According to GGA-PBEsol, the (001) surface of Sc2S3 [Fddd] (10.9 Å film) has an electron affinity of 4.22 eV.

According to GGA-PBEsol, a (010)-oriented MgNd₂TiO₆ surface [P2₁/c] (t_film = 5.6 Å) has a net magnetic moment of 0.60 μB per atom.

At the DFT-LDA level, a neutral Y vacancy (site 4 of 4) in Y5Ga3 [C2/m] (32-atom cell) shows a density of states within about 0.4 eV of the Fermi level of 1.060 states/eV per atom.

According to HISS, a (100)-oriented PtCu₂Al surface [I4̄m2] (t_film = 5.6 Å) (remark: doubtful) has a work function of 4.66 eV.

At the DFT-LDA level, a (110)-oriented Co₂Pd₂Ni₃ surface [Imm2] (t_film = 10.4 Å) (remark: doubtful: it includes the strain energy of another functional's geometry) shows a surface energy of 2.45 J/m².

At the HSE level, a (100)-cut slab of Co₃Ga (ca. 7 Å thick, outermost gallium exchanged for aluminum) shows a density of states within about 0.2 eV of the Fermi level of 0.251 states/eV per atom, a spin polarisation near the Fermi level of -8.85 % and a largest spin moment on one atom of 1.901 μB.

At the r²SCAN+rVV10 level, N substituting for O (next to 2 Al and 2 Ga) in CuGa3Al2O8 [Imm2] (1 in 16) shows a net spin moment of the cell of 1 μB and a largest spin moment on one atom of 0.405 μB.

According to GGA-PBEsol, LaYb3S6 [P21/m] has a density of states within about 0.4 eV of the Fermi level of 3.483 states/eV per atom.

At the GGA-PBEsol level, Bi₃InTe₆ [Cmc2₁] shows a formation energy of -0.13 eV per atom.

According to SOGGA, a (110) slab of gallium (Ga) [Cmcm] (t_film = 15.7 Å) (remark: doubtful: it includes the strain energy of another functional's geometry) has a surface energy of 0.64 J/m². Experiment gives Ga (Cmce) a mean surface energy of 0.77 J/m² (293 K).

According to GGA-PBEsol, Pb substituting for Al in La2ScAlO6 [P21/c] (1 in 4) (remark: doubtful) has a net spin moment of the cell of 0.105 μB and a largest spin moment on one atom of 0.021 μB.

At the HISS level, Ga-site Fe (site 7 of 7) in Ga₇P₃As₃Sb [Imm2] (site fraction 1/14) (remark: doubtful) shows a computed widest gap near the Fermi level of 0.646 eV.

At the r²SCAN level, a (101)-oriented CaLa₄Zn₅ surface [P4/mmm] (t_film = 10.8 Å) shows a surface energy of 1.06 J/m².

At the HSE level, the (001) surface of TiAu2Zn2 [Cmcm] (8.6 Å film) (remark: doubtful: it includes the strain energy of another functional's geometry) shows a surface energy of 1.30 J/m².

At the EAM (force field) level, a (001)-oriented Ta₂Pt surface [I4/mmm] (t_film = 12.7 Å) shows a surface energy of 2.28 J/m².

According to GGA-PBEsol, SmRu₂Ge₂ [I4/mmm] has a lattice constant a of 4.218 Å, a lattice constant c of 10.04 Å, a density of 9.249 g/cm³, a mean distance to the nearest neighbour of 2.590 Å and a shortest distance between two atoms of 2.422 Å. Measurements on SmRu2Ge2 (I4/mmm) find a = 4.238, c = 9.953 Å (CeAl2Ga2 type).

According to GGA-PBEsol, a neutral Pb-on-Te antisite (next to 6 Pb) in MgPb3Se2Te2 [R3m] (32-atom cell) (remark: doubtful: the moment doesn't fit the electron count, so bands are partly filled on this k-mesh) has a net spin moment of the cell of 1.461 μB and a largest spin moment on one atom of 0.346 μB.

At the HSE level, a (100)-oriented TiTa₈ surface [I4/mmm] (t_film = 14.7 Å) shows a density of states within about 0.2 eV of the Fermi level of 0.915 states/eV per atom.

At the DFT-LDA level, the (11-20) surface of MgB [R-3m] (4.7 Å film) (remark: doubtful) shows a density of states within about 0.2 eV of the Fermi level of 0.460 states/eV per atom.

At the GGA-PBEsol level, Ni-site Ag in D019 Ni₃In (with 8.33% silver) (remark: doubtful) shows a net spin moment of the cell of 0.614 μB.

According to HSE, a neutral Nb antisite on the Rh site in Nb₂RhCo₂ [P4/mbm] (30-atom simulation cell, with respect to the elemental phases) (remark: doubtful: it includes the strain energy of another functional's geometry) has a formation energy of 1.44 eV.

At the GGA-PBEsol level, the neutral Sc vacancy in Sc₂MoGa₅ [I4mm] (32 atoms per supercell) shows a density of states within about 0.4 eV of the Fermi level of 0.415 states/eV per atom.

According to GGA-PBEsol, L12-ordered Fe₃Pt has a density of states within about 0.4 eV of the Fermi level of 1.244 states/eV per atom, a spin polarisation near the Fermi level of -25.97 % and a largest spin moment on one atom of 2.620 μB. When it is measured, the ordered moment is 2.7 μB (for Fe).

According to GGA-PBEsol, a neutral Hf interstitial in MgHfO3 [R-3] (40-atom cell, from the pure elements) has a formation energy of 6.00 eV.